Simulation summary

## δ-TiH2 [Fm-3m], +1.2% uniaxial strain along [111]
WC results
calculated band gap: 0.00 eV
experiment: unstrained TiH2 (Fm-3m): band gap = 0 eV (metallic, no gap)

## WSeTe, 2D sheet
PBE results
mean distance to the nearest neighbour: 2.617 Å
height between the outermost atoms: 3.496 Å
lattice constant a: 3.432 Å
mean distance from the W site to its 6 nearest neighbours: 2.644 Å

## InGaN2 [P3m1]
LDA results
remark: doubtful: it includes the strain energy of another functional's geometry
formation energy: -0.37 eV per atom

## La<sub>2</sub>TiGaS<sub>6</sub> [#225]
SevenNet-l3i5 (machine-learned potential) results
volume: 21.2 Å³ per atom

## La<sub>4</sub>NiMn<sub>2</sub>O<sub>10</sub> [#139]
r2SCAN results
magnetic moment: 0.59 μB per atom

## HfZrSn4S12, sheet, +4% uniaxial strain along a shortest lattice vector
PBE0@PBE results
calculated band gap: 2.86 eV

## Hf<sub>4</sub>ZrN<sub>5</sub> [#166]
PET-OMat-S (machine-learned potential) results
formation energy: -1.81 eV per atom

## cubic SrTiO3 [Pm-3m], +2.4% uniaxial strain along [110]
MACE-MPA-0 (machine-learned potential) results
energy relative to the unstrained cell: 5.726 meV/atom
uniaxial stress, positive in tension: 6.172 GPa

## L12 Pd<sub>3</sub>Au, +2% (110) biaxial strain
EAM (force field) results
volume: 15.6 Å³ per atom

## Sr2ZnWO6 [P21/c], +1.5% uniaxial strain along [010]
HSE06@PBE results
calculated band gap: 4.96 eV

## HfZr3O8 [P-4m2], -3% uniaxial strain along [110], other dimensions held
HSE06@PBE results
calculated smallest direct gap: 6.187 eV

## rutile titanium dioxide, sheared by +5.4% between the [110] and [001] axes
PBEsol results
remark: doubtful
lowest optical phonon at the zone centre (negative if imaginary): -71.08 cm⁻¹

## Sr<sub>2</sub>SiCO<sub>6</sub> [#155], +2% (0001) biaxial strain
HSE06@PBE results
calculated band gap: 5.04 eV

## WCrO<sub>6</sub> [#103]
PBEsol results
volume: 12.4 Å³ per atom

## Cd4TeSSe2 [No. 156], +3% isotropic strain within the (0001) plane
PET-MAD-S 1.6 (machine-learned potential) results
volume: 30.3 Å³ per atom

## Ti<sub>3</sub>TaSi<sub>8</sub> [#21]
optB86b-vdW results
formation energy: -0.55 eV per atom

## SnSTe, sheet
r2SCAN results
density of states within about 0.2 eV of the Fermi level: 0.676 states/eV per atom

## AlN [P63/mmc], started as NiAs type
PBE+D3(BJ) results
volume: 8.4 Å³ per atom
experiment: AlN (P63mc): volume = 10.43 Å³/atom (diffraction)

## MnFePt6 [P4/mmm]
LAK results
remark: doubtful: it includes the strain energy of another functional's geometry
formation energy: -0.40 eV per atom

## tellurium [#12], under 1 GPa pressure
PBEsol results
remark: doubtful
longest distance from Te to its first shell of neighbours: 3.189 Å

## orthorhombic SiS2 [Ibam], at 8 GPa
PBE+D3(BJ) results
static dielectric constant: 7.8

## hexagonal gallium phosphide, under biaxial strain of +3% in the (0001) plane, other dimensions fixed
PBE results
lowest optical phonon at the zone centre (negative if imaginary): 80.31 cm⁻¹

## K<sub>2</sub>TaNbO<sub>6</sub> [#6], uniaxial [001] strain of +4.5%
PBEsol results
calculated smallest direct gap: 2.532 eV

## K<sub>2</sub>SrH<sub>2</sub>Br<sub>2</sub> [#123]
AM05+U results
electron effective mass: 0.75 electron masses